BaSrAl4S4Se4 in C222 (at 2 GPa) was studied in PET-OMat-S (machine-learned potential), where its cell volume per atom equals 25.6 A^3/atom.

Sc4YLa3Sb4 in I4mm, tetragonal was studied in r2SCAN, where its cell volume per atom equals 28.0 A^3/atom.

Within mBEEF, PtSrP in P-6m2, hexagonal is found to have a cell volume per atom of 22.0 A^3/atom.

Within MACE-MPA-0 (machine-learned potential), TiHfC2 in R-3m is found to have a cell volume per atom of 11.5 A^3/atom.

Within r2SCAN, Si2CGe in P3m1 (+0.8% biaxial strain in the (0001) plane) is found to have a cell volume per atom of 15.4 A^3/atom.

Within HSE03, PdLa2Te in R-3m, rhombohedral is found to have a cell volume per atom of 31.4 A^3/atom.

Ni2SrSi in R-3m, rhombohedral was studied in PBEsol, where its cell volume per atom equals 17.9 A^3/atom.

Within r2SCAN, MnIrZrMg in F-43m, cubic is found to have a cell volume per atom of 17.1 A^3/atom.

HfZr2Au in P4/mmm was studied in LDA, where its cell volume per atom equals 20.0 A^3/atom.

NiAuP in P4/nmm, tetragonal was studied in PET-OMat-S (machine-learned potential), where its cell volume per atom equals 14.7 A^3/atom.

LaRbS2 in R3m, rhombohedral was studied in r2SCAN, where its cell volume per atom equals 31.1 A^3/atom. Experimentally, LaRbS2 (R-3m) has a volume of 30.54 Å³/atom (293 K, diffraction).

In6GaP3As4 in R3m was studied in PBEsol, where its cell volume per atom equals 26.2 A^3/atom.

SnGe3O4 in Pm was studied in rVV10, where its cell volume per atom equals 17.4 A^3/atom.

Within HSE06, Ti4ZrMo3C4 in R3m is found to have a cell volume per atom of 13.1 A^3/atom.

Within rSCAN, InRhPtMg in F-43m, cubic is found to have a cell volume per atom of 16.1 A^3/atom.

CuHg2AlSe4 in I-42m was studied in PBEsol, where its cell volume per atom equals 24.8 A^3/atom.

orthorhombic PdSi ((100) plane strained biaxially by -2.4%) was studied in r²SCAN-L, where its cell volume per atom equals 14.7 A^3/atom. Measurements on unstrained PdSi (Pnma) find a volume of 14.51 Å³/atom (diffraction).

Within PET-OMAD-S (machine-learned potential), SnSi2Ge3 in Imm2, orthorhombic is found to have a cell volume per atom of 23.4 A^3/atom.

Ge2As2Te5 in P-3m1, trigonal (uniaxially strained by -0.75% along [11-20]) was studied in r²SCAN+rVV10, where its cell volume per atom equals 27.4 A^3/atom.

B2PAs in P-4m2 (at 8 GPa) was studied in GFN1-xTB (tight binding), where its cell volume per atom equals 12.0 A^3/atom.

TiGeO4 in Cmmm (at 5 GPa) was studied in LDA, where its cell volume per atom equals 9.5 A^3/atom.

SiS in Cmc21, orthorhombic ((010) plane strained biaxially by +3%) was studied in rVV10, where its cell volume per atom equals 23.0 A^3/atom.

Zn2Si in Fm-3m (-2% biaxial strain in the (001) plane) was studied in PBEsol, where its cell volume per atom equals 16.1 A^3/atom.

Within r2SCAN, GaIr4Fe3 in P4/mmm, tetragonal is found to have a cell volume per atom of 13.6 A^3/atom.